Simulation summary

Formula, Symmetry, Case, experiment, Theory, Remark, Highest Γ-point phonon frequency [cm⁻¹]
trigonal ZnS, P3m1, -1% biaxial strain in the (10-10) plane, unstrained ZnS (F-43m): highest zone-centre phonon 276.9 cm⁻¹ (inelastic neutron scattering at room temperature), DFT (r2SCAN), without LO-TO splitting, 347
Ag2HgSiTe4, Pmn21, -, -, DFT (r2SCAN), without LO-TO splitting, 354